Crystal	Symmetry	System	Functional	Volume [Å³ per atom]	lab value
SnTiSr2O6	P4/mmm, No. 123	-	rigid-ion Morse (force field)	13	-
InSnTe2	P4/mmm	-	r²SCAN	31	-
lutetium orthoniobate	P-4m2, No. 115	-	GGA-PBE	11	-
BaReH9	P63/mmc	-	GGA-PBE	11	-
wurtzite CdSe	P63mc	-2% uniaxial strain along [0001]	PET-OMat-S (machine-learned potential)	30	unstrained CdSe (P63mc): volume 28.05 Å³/atom (diffraction)
Sn2PbC3	P3m1, No. 156	-	SevenNet-0 (machine-learned potential)	17	-
Ag2PbPBr	Cmmm	-	DFT-LDA	23	-
zeta′-GaAg2	-	-	rev-vdW-DF2	17	-